First-principles data

CN$_2$SiTi$_4$ (space group Pmm2) | HISS | volume per atom: 12.7 A^3/atom
Al3P2Sb (space group I-4m2), +2% biaxial strain in the (001) plane | SOGGA | volume per atom: 23.3 A^3/atom
AgGa$_2$In (space group Pmm2) | PBEsol | volume per atom: 19.0 A^3/atom
PbSe$_3$Ti (space group P4mm) | LDA (remark: doubtful: it relaxed to a cell whose proportions differ from the given one's by over 8%) | volume per atom: 25.1 A^3/atom
CLa$_2$Ru (space group Immm) | r2SCAN | volume per atom: 27.2 A^3/atom
cinnabar-type cadmium telluride | PBEsol | volume per atom: 30.3 A^3/atom; vs expt.: CdTe (F-43m): volume 34.01 Å³/atom (diffraction)
CoGe$_2$Ir (space group Pmn2$_1$), -2% uniaxial strain parallel to [010] | PET-MAD-S 1.6 (machine-learned potential) | volume per atom: 14.4 A^3/atom
Cd$_3$Cl$_4$HgTl$_4$ (space group I$\bar{4}$2m) | r2SCAN | volume per atom: 29.7 A^3/atom
As$_2$BeCs$_2$Rb$_2$ (space group R$\bar{3}$m) | PBEsol | volume per atom: 39.6 A^3/atom
Y2AsO2 (space group I4/mmm) | TM | volume per atom: 17.9 A^3/atom
AlAsIn$_2$P$_2$ (space group I$\bar{4}$m2), biaxially strained by -1.6% in the (001) plane | PBEsol | volume per atom: 24.1 A^3/atom
AlCl7Se (space group P1, No. 1), P = 6 GPa | rVV10 | volume per atom: 21.6 A^3/atom; vs expt.: AlCl7Se (P1) at ambient pressure: volume 28.02 Å³/atom (diffraction)